Simulation summary

* Cu (Fm-3m, cubic): PBEsol lattice constant a 3.576 Å, crystal density 9.229 g/cm³, ⟨dNN⟩ 2.529 Å [expt.: a = 3.6 Å, density 8.96 g/cm³ (fc cubic, 293 K)]
* RhCo2Ni8 (C2/m): PBEsol lattice constant a 12.65 Å, unit-cell parameter b 3.488 Å, unit-cell edge length c 5.533 Å, crystal density 9.722 g/cm³, ⟨dNN⟩ 2.432 Å, ∠(a, c) of the conventional cell 105.1 °
* L21 FeCo2Ge: PBEsol lattice constant a 5.649 Å, crystal density 9.079 g/cm³, ⟨dNN⟩ 2.446 Å, shortest Co nearest-neighbour distance 2.446 Å, distance from Co to its farthest first-shell neighbor 2.446 Å [expt.: a = 5.738 Å]
* A-type Tb2O3, +1% biaxial strain in the (0001) plane: PBEsol lattice constant a 3.705 Å, unit-cell edge length c 5.696 Å, crystal density 8.971 g/cm³, ⟨dNN⟩ 2.289 Å, shortest Tb nearest-neighbour distance 2.222 Å, distance from Tb to its farthest first-shell neighbor 2.557 Å [expt.: unstrained Tb2O3 (Ia-3): density 7.87 g/cm³]
* Ga3B3As4Sb2 (P3m1, trigonal): r2SCAN lattice constant a 3.809 Å, unit-cell edge length c 18.85 Å, crystal density 5.503 g/cm³, ⟨dNN⟩ 2.252 Å
* Ti10TaNb (C2/m, monoclinic), +3.6% biaxial strain in the (001) plane: r2SCAN lattice constant a 8.462 Å, unit-cell parameter b 8.483 Å, unit-cell edge length c 6.273 Å, crystal density 5.896 g/cm³, ⟨dNN⟩ 2.873 Å, shortest Ta nearest-neighbour distance 2.889 Å
* Co2Ni3Al3 (Amm2, orthorhombic), at 5 GPa: PBEsol lattice constant a 3.702 Å, unit-cell parameter b 7.325 Å, unit-cell edge length c 6.459 Å, crystal density 7.108 g/cm³, ⟨dNN⟩ 2.397 Å, shortest Ni nearest-neighbour distance 2.360 Å
* SnGe3Pb6 (I-4m2, tetragonal): r2SCAN lattice constant a 4.596 Å, unit-cell edge length c 33.37 Å, crystal density 7.442 g/cm³, ⟨dNN⟩ 2.805 Å, shortest Sn nearest-neighbour distance 2.899 Å, distance from Sn to its farthest first-shell neighbor 2.899 Å